With GGA-PBEsol, we obtain for Al6PAs5 (C222) a lowest zone-center optical phonon frequency (negative if imaginary) of 88.47 cm-1, a mean clamped-ion dielectric constant of 9.325, an average κL at 300 K of 42.11 W/(m K), a directionally averaged lattice thermal conductivity at 300 K without isotope scattering of 42.11 W/(m K) and a zero-frequency electronic refractive index (directional average) of 3.054.

With GGA-PBEsol, we obtain for BaSrCu₃O₅ (Amm2) (-2% biaxial strain in the (001) plane) a lowest zone-center optical phonon frequency (negative if imaginary) of 57.42 cm-1.

With MACE-MPA-0 (machine-learned potential), we obtain for BaSiS₃ (C2/m) a lowest zone-center optical phonon frequency (negative if imaginary) of 48.02 cm-1.

With PET-OMat-S (machine-learned potential), we obtain for TiIr2Ga (Fm-3m) (on the lattice of MnIr2Ga) a lowest zone-center optical phonon frequency (negative if imaginary) of 103.5 cm-1.

With GGA-PBEsol, we obtain for 4H-ZnS (P63mc) (-2.4% uniaxial strain along [11-20]) a lowest zone-center optical phonon frequency (negative if imaginary) of 54.09 cm-1, an average κL at 300 K of 33.19 W/(m K), a κ_lat ⊥ c at 300 K of 33.19 W/(m K), a κph ∥ c at 300 K of 33.18 W/(m K) and a directionally averaged lattice thermal conductivity at 300 K without isotope scattering of 37.38 W/(m K). Experimentally, unstrained ZnS (phase not stated) has a thermal conductivity of 27 W/(m K) (polycrystal, CVD, multispectral grade) and a thermal conductivity of 27 W/(m K) (grade ZnS(m)). Experimentally, unstrained ZnS (wurtzite, P63mc) has a thermal conductivity of 27 W/(m K) (in the basal plane).

With PET-OMat-S (machine-learned potential), we obtain for Mn₂InGa (P4/mmm) a lowest zone-center optical phonon frequency (negative if imaginary) of 96.37 cm-1.

With HSE06 hybrid DFT, we obtain for pentacopper silicide (P6̄2m) (-3% uniaxial strain along [11-20]) a lowest zone-center optical phonon frequency (negative if imaginary) of 98.04 cm-1.

With GGA-PBEsol, we obtain for MgHg₂ZnTe₄ (Pmm2) (on the lattice of CdHg2ZnTe4) a lowest zone-center optical phonon frequency (negative if imaginary) of 23.70 cm-1.

With GGA-PBEsol, we obtain for wolframite-type nickel molybdate (P2/c) (remark: not the ground state) a lowest zone-center optical phonon frequency (negative if imaginary) of 113.1 cm-1.

Calculations on BaBi₂ZrO₆ (R3̄) with DFT-LDA yield a lowest zone-center optical phonon frequency (negative if imaginary) of 59.97 cm-1.

With r2SCAN meta-GGA, we obtain for In3Ga2AsSb4 (R3m) a lowest zone-center optical phonon frequency (negative if imaginary) of 28.12 cm-1.

Calculations on HgCdC4N4S4 (I-4) (-3% uniaxial strain along [100]) with GGA-PBEsol yield a lowest zone-center optical phonon frequency (negative if imaginary) of 29.96 cm-1, a mean clamped-ion dielectric constant of 3.410 and a zero-frequency electronic refractive index (directional average) of 1.847. Measurements on unstrained HgCdC4N4S4 (I-4) find a refractive index of 2.073 (single crystal, at 435.8 nm, in the basal plane, 293 K).

Calculations on strontium nitride (C2/m) with PET-MAD-S 1.6 (machine-learned potential) yield a lowest zone-center optical phonon frequency (negative if imaginary) of 49.95 cm-1.

With PET-OMat-S (machine-learned potential), we obtain for Ba₄Pt₂ZnCuSb₄ (Imm2) a lowest zone-center optical phonon frequency (negative if imaginary) of 33.70 cm-1.

Calculations on chalcopyrite copper gallium sulfide with r2SCAN meta-GGA yield a lowest zone-center optical phonon frequency (negative if imaginary) of 83.68 cm-1, an average κL at 300 K of 10.96 W/(m K), a κ_lat ⊥ c at 300 K of 10.43 W/(m K), a κph ∥ c at 300 K of 12.01 W/(m K) and a directionally averaged lattice thermal conductivity at 300 K without isotope scattering of 11.03 W/(m K). Measurements on it find a thermal conductivity of 9.3 W/(m K) (295 K).

Calculations on InAu₅Al (P4/mmm) with GGA-PBEsol yield a lowest zone-center optical phonon frequency (negative if imaginary) of 51.10 cm-1, a phonon-limited in-plane resistivity ρab at 300 K of 10.82 μΩ cm, a c-axis resistivity due to electron-phonon scattering at 300 K of 10.24 μΩ cm, an electron-phonon coupling constant λ of 0.483 and an electronic mean free path ℓ at 300 K of 9.993 nm.